Simulation summary

## GeSc2Se2Te2 (I-4m2)
r2SCAN meta-GGA results
unit-cell edge length a: 5.672 Å
cell parameter along the c axis: 11.58 Å
crystallographic density Dx: 5.133 g/cm^3
average nearest-neighbor distance: 2.797 Å
shortest Se–neighbor distance in the first coordination shell: 2.743 Å
largest Se–ligand distance in the first coordination shell: 2.840 Å

## Y2ScAlO6 (R-3)
GGA-PBEsol results
unit-cell edge length a: 5.467 Å
cell parameter along the c axis: 13.04 Å
crystallographic density Dx: 5.104 g/cm^3
average nearest-neighbor distance: 1.984 Å

## MoReS4 (P-6m2)
rev-vdW-DF2 results
unit-cell edge length a: 3.168 Å
cell parameter along the c axis: 12.16 Å
crystallographic density Dx: 6.444 g/cm^3
average nearest-neighbor distance: 2.408 Å

## Sn3GeS8, sheet, +2% uniaxial strain along a shortest lattice vector
GGA-PBEsol results
unit-cell edge length a: 3.652 Å
lattice parameter b: 12.35 Å
average nearest-neighbor distance: 2.501 Å
height difference Δz between the highest and lowest atoms: 3.022 Å
shortest S–neighbor distance in the first coordination shell: 2.389 Å
largest S–ligand distance in the first coordination shell: 2.573 Å

## Cd2Br3I (P-6m2)
DFT-LDA results
unit-cell edge length a: 4.669 Å
cell parameter along the c axis: 10.82 Å
crystallographic density Dx: 4.806 g/cm^3
average nearest-neighbor distance: 2.676 Å

## B2 IrAl, P = 2.5 GPa
r2SCAN meta-GGA results
unit-cell edge length a: 2.984 Å
crystallographic density Dx: 13.69 g/cm^3
average nearest-neighbor distance: 2.585 Å
shortest Al–neighbor distance in the first coordination shell: 2.585 Å
largest Al–ligand distance in the first coordination shell: 2.585 Å
volumetric strain: -0.956 %
experiment: IrAl (Pm-3m) at ambient pressure: a = 2.983 Å (powder); IrAl (Pm-3m) at ambient pressure: density = 13.709 g/cm³ (X-ray)

## Ge5Si3 (P3m1)
GGA-PBE results
unit-cell edge length a: 3.987 Å
cell parameter along the c axis: 13.08 Å
crystallographic density Dx: 4.127 g/cm^3
average nearest-neighbor distance: 2.423 Å
shortest Si–neighbor distance in the first coordination shell: 2.358 Å
largest Si–ligand distance in the first coordination shell: 2.450 Å

## beta-Ag2Te (P21/c), +1.5% biaxial strain in the (001) plane
GGA-PBE results
unit-cell edge length a: 8.136 Å
lattice parameter b: 4.598 Å
cell parameter along the c axis: 9.040 Å
crystallographic density Dx: 7.994 g/cm^3
average nearest-neighbor distance: 2.876 Å
shortest Ag–neighbor distance in the first coordination shell: 2.852 Å
experiment: Ag2Te (monoclinic beta phase, P21/c): a = 8.162, b = 4.467, c = 8.973 Å (P21/c setting, on the paper's own axes); unstrained Ag2Te (hessite, P21/c): density = 8.5 g/cm³

## In4Te2SeS (Cm)
GGA-PBEsol results
unit-cell edge length a: 11.49 Å
lattice parameter b: 6.822 Å
cell parameter along the c axis: 8.101 Å
crystallographic density Dx: 6.080 g/cm^3
average nearest-neighbor distance: 2.775 Å
∠(a, c) of the conventional cell: 134.7 deg

## BiTiO3 (Pm-3m), P = 2 GPa
GGA-PBEsol results
unit-cell edge length a: 3.905 Å
crystallographic density Dx: 8.499 g/cm^3
average nearest-neighbor distance: 2.114 Å
shortest O–neighbor distance in the first coordination shell: 1.953 Å
largest O–ligand distance in the first coordination shell: 1.953 Å
volumetric strain: -0.999 %

## Co5Ni2SiGe3 (P-6m2), at 6 GPa
GGA-PBEsol results
unit-cell edge length a: 3.852 Å
cell parameter along the c axis: 9.649 Å
crystallographic density Dx: 8.812 g/cm^3
average nearest-neighbor distance: 2.282 Å
shortest Si–neighbor distance in the first coordination shell: 2.224 Å
largest Si–ligand distance in the first coordination shell: 2.519 Å

## HfNb2V3N6 (P3m1), uniaxial [11-20] strain of +2%
GGA-PBE results
unit-cell edge length a: 2.922 Å
cell parameter along the c axis: 15.98 Å
crystallographic density Dx: 8.341 g/cm^3
average nearest-neighbor distance: 2.127 Å
shortest Hf–neighbor distance in the first coordination shell: 2.213 Å
largest Hf–ligand distance in the first coordination shell: 2.245 Å

## AlSc3O6 (R3), -3% uniaxial strain along [0001]
GGA-PBE results
unit-cell edge length a: 5.268 Å
cell parameter along the c axis: 13.55 Å
crystallographic density Dx: 3.944 g/cm^3
average nearest-neighbor distance: 1.983 Å
shortest Sc–neighbor distance in the first coordination shell: 2.041 Å
largest Sc–ligand distance in the first coordination shell: 2.212 Å

## TiSnS3Se (P3m1), -3% equibiaxial strain in (0001)
PBE+D3(BJ) results
unit-cell edge length a: 3.447 Å
cell parameter along the c axis: 11.76 Å
crystallographic density Dx: 4.690 g/cm^3
average nearest-neighbor distance: 2.490 Å
shortest Se–neighbor distance in the first coordination shell: 2.565 Å
largest Se–ligand distance in the first coordination shell: 2.565 Å

## LiMg14SbO16 (P4/mmm)
GGA-PBEsol results
unit-cell edge length a: 8.552 Å
cell parameter along the c axis: 4.282 Å
crystallographic density Dx: 3.844 g/cm^3
average nearest-neighbor distance: 2.059 Å
shortest Sb–neighbor distance in the first coordination shell: 2.141 Å
largest Sb–ligand distance in the first coordination shell: 2.239 Å

## WMo3Se2Te6 (Imm2)
rVV10 results
unit-cell edge length a: 3.536 Å
lattice parameter b: 28.18 Å
cell parameter along the c axis: 6.113 Å
crystallographic density Dx: 7.605 g/cm^3
average nearest-neighbor distance: 2.702 Å